Calculated properties

1. MgCd2HgTe4 [Pm], neutral Te vacancy (next to 3 Cd and 1 Mg), 32-atom cell: HSE06 calculated maximum gap around the Fermi energy 1.448 eV, calculated E_gap (HOMO-LUMO) 1.448 eV
2. Sn3S4Se2, sheet: HSE06 calculated maximum gap around the Fermi energy 1.784 eV, calculated E_gap (HOMO-LUMO) 1.784 eV
3. TlIn4I5 [Immm], neutral Cu interstitial, 30-atom cell: HSE06 calculated maximum gap around the Fermi energy 1.863 eV, calculated E_gap (HOMO-LUMO) 0.000 eV
4. triclinic Ga2B2P3Sb [P1]: PBEsol calculated maximum gap around the Fermi energy 0.374 eV, calculated E_gap (HOMO-LUMO) 0.374 eV
5. cubic Li9NS3 [Pm-3m], point defect Pb_Li (8-fold site), 1/36 substitution: AM05 (remark: doubtful: the moment doesn't fit the electron count, so bands are partly filled on this k-mesh) calculated maximum gap around the Fermi energy 1.436 eV, calculated E_gap (HOMO-LUMO) 0.000 eV
6. Bi2Al4O9 [Pbam], Ge substituting for Bi, 1 in 4: HSE06 calculated maximum gap around the Fermi energy 1.975 eV, calculated E_gap (HOMO-LUMO) 1.975 eV, net magnetic moment of the simulation cell (spin only) 1 μB, highest spin magnetic moment among all atomic sites 0.178 μB
7. InGa5Sb6 [R3]: PBE0 calculated maximum gap around the Fermi energy 1.134 eV, calculated E_gap (HOMO-LUMO) 1.134 eV
8. monoclinic CuTaO3 [C2/m], vanadium atom occupying a Ta lattice site (site 1 of 2), 25% V doping: rVV10 calculated maximum gap around the Fermi energy 0.897 eV, calculated E_gap (HOMO-LUMO) 0.897 eV; vs experiment: undoped CuTaO3 (R-3c): band gap 2.23 eV (powder, diffuse reflectance)